Calculated properties

crystal, space group, system, method, remark, result, measured
NbSnS2Se2, "P-3m1, #164", +1.2% biaxial strain in the (0001) plane, rVV10, -, average DOS within approximately ±0.2 eV of the Fermi level 0.431 states/eV per atom; E_strain 2.838 meV atom⁻¹; mean in-plane stress (negative in compression) 1.601 GPa, -
CuPb2As3, "Cc, #9", "+3% biaxial strain in the (010) plane, other dimensions held", DFT (PBEsol), without LO-TO splitting, highest phonon wavenumber at q = 0 (without LO–TO splitting) 216 cm⁻¹, -
B2 rhodium aluminide, "Pm-3m, #221", -2% uniaxial strain along [110], r2SCAN+D3(BJ), -, average DOS within approximately ±0.2 eV of the Fermi level 0.267 states/eV per atom; ⟨vF⟩ 5.767 10⁵ m/s; E_strain 5.160 meV atom⁻¹; axial stress under uniaxial loading (tensile positive) -6.258 GPa, -
ordered Sr0.5Ca2.5GeO, "I4/mmm, #139", -, DFT (PBEsol), -, Debye temperature from elastic wave velocities 441.8 K, -
InZr2N3, "C2/m, #12", -, r2SCAN meta-GGA, -, average DOS within approximately ±0.4 eV of the Fermi level 0.206 states/eV per atom; frequency of the highest optical mode at Γ in the computed cell 549.6 cm⁻¹, -
ScNaSSe, "R3m, #160", -, r2SCAN meta-GGA, -, atomic volume 24.0 Å³/atom, -
ordered Hf0.5Ti0.5C, "Pmmn, #59", -, PET-OMAD-S (machine-learned potential), -, atomic volume 11.1 Å³/atom, -
Ti2Ag, I4/mmm, -, LAK, -, formation energy per atom 0.04 eV atom⁻¹, "formation enthalpy -6.901 kJ/mol (powder, direct synthesis calorimetry)"
NaCu2Ag3Cl6, "C2, #5", -, GFN1-xTB (tight binding), doubtful, reciprocal of the direction-averaged inverse hole effective mass 5.109 mₑ, -
α-titanium, -, "+1% uniaxial strain along [11-20], other dimensions held", r2SCAN+rVV10, -, average DOS within approximately ±0.2 eV of the Fermi level 0.933 states/eV per atom; ⟨vF⟩ 3.122 10⁵ m/s; E_strain 0.459 meV atom⁻¹; axial stress under uniaxial loading (tensile positive) 1.844 GPa, -
W2Ru3Al, P4/mmm, -, DFT (PBEsol), -, bulk modulus 286 GPa, -
SO2 (sulfur dioxide), "Fdd2, #43", -, HSE06 hybrid DFT, -, computed direct band gap 5.041 eV, -